Calculated properties

Ag2VF5 (space group C2/c) by PBE+U => largest spin moment on one atom 1.900 μB
FeSi-type RuSi (space group P213) by PBEsol (remark: without LO-TO splitting) => highest zone-center phonon frequency 445 cm⁻¹
Ni6GeSi (space group P4/mmm, #123), [001] axis strained uniaxially by +1% by PBE => energy relative to the unstrained cell 0.618 meV/atom, uniaxial stress, positive in tension 1.870 GPa
Ni2GeSi (space group Pmc2_1, #26) by rev-vdW-DF2 => density of states within about 0.2 eV of the Fermi level 0.300 states/eV per atom
AlIn2GaAs2P2 (space group Pmm2) by PBEsol => density 4.655 g/cm³, mean distance to the nearest neighbour 2.450 Å, lattice constant a 4.085 Å, lattice constant b 8.117 Å, lattice constant c 5.789 Å, mean distance from the P site to its 4 nearest neighbours 2.471 Å
ZnAl2 (space group P-3m1, #164) by PBEsol (remark: doubtful: the k-mesh, or the interpolation on it, may be too coarse) => volume 16 Å³ per atom
TaNbCr4 (space group F-43m, #216), (001)-plane biaxial strain: +2%, cell clamped out of plane by PBEsol => density of states within about 0.2 eV of the Fermi level 1.048 states/eV per atom, mean in-plane stress, positive in tension 10.07 GPa
WSSe, 2D form, both in-plane lattice constants changed by +2% by RPBE (remark: without LO-TO splitting) => highest zone-center phonon frequency 389 cm⁻¹
ZnTe (zinc telluride) (space group P6_422, #181) by MACE-MPA-0 (machine-learned potential) => lowest optical phonon at the zone centre (negative if imaginary) 45.11 cm⁻¹
Li2HOI (space group Pnma, #62) by SevenNet-l3i5 (machine-learned potential) => volume 20 Å³ per atom [lab value: volume 19.12 Å³/atom (diffraction)]
CoNi4Si10 (space group Immm, #71), (001)-plane biaxial strain: +2.4% by PBEsol => density of states within about 0.4 eV of the Fermi level 0.245 states/eV per atom, mean in-plane stress, positive in tension 6.232 GPa
MnGeO2 (space group C2/m, #12) by LDA (remark: doubtful: it includes the strain energy of another functional's geometry) => formation energy -1.2 eV per atom
half-Heusler titanium cobalt antimonide, [110] axis strained uniaxially by +1.2% by r2SCAN => density 7.531 g/cm³, mean distance to the nearest neighbour 2.525 Å, shortest distance from Ti to its first shell of neighbours 2.521 Å, longest distance from Ti to its first shell of neighbours 2.557 Å, mean transverse strain -0.323 %
TiAgCoAl (space group Pmmm), on the lattice of TiRhCoAl by LDA (VWN) => net magnetic moment 0.0 μB per atom
LiTaO3 (lithium tantalate) (space group Cmcm, #63) by PBE => volume 14 Å³ per atom [lab value: LiTaO3 (R3c): volume 10.57 Å³/atom (293 K, diffraction)]
IrRhCo2 (space group Cm) by optB86b-vdW => net magnetic moment 0.5 μB per atom
HfZrO4 (HZO) (space group Pmn2_1, #31) by PBEsol => formation energy -3.6 eV per atom
Na6O2BrI (space group P4/mmm, #123) by PBE => bulk modulus 30 GPa
Li2NbBiO6 (space group R3, #146), (0001)-plane biaxial strain: -1% by PET-MAD-S 1.6+D3(BJ) (machine-learned potential) => energy relative to the unstrained cell 2.002 meV/atom, mean in-plane stress, positive in tension -2.786 GPa
HfZrN2 (space group P-3m1, #164), ordered, space group P-3m1, 12% unlike pairs by PBE => density of states within about 0.4 eV of the Fermi level 0.266 states/eV per atom, energy relative to the P3m1 order 1.227 meV/atom
Sr2HfNbO6 (space group P4/mmm, #123) by PBE (remark: without LO-TO splitting) => highest zone-center phonon frequency 761 cm⁻¹
RbAlSiO4 (space group P63), -1.5% uniaxial strain along [11-20] by PET-OMAD-S+D3(BJ) (machine-learned potential) => volume 15 Å³ per atom
Zn8SnSiGe2 (space group I4/mmm, #139) by r2SCAN => density of states within about 0.4 eV of the Fermi level 0.192 states/eV per atom
Pb2MgS2Se (space group P3m1, #156) by LAK => calculated band gap 1.2 eV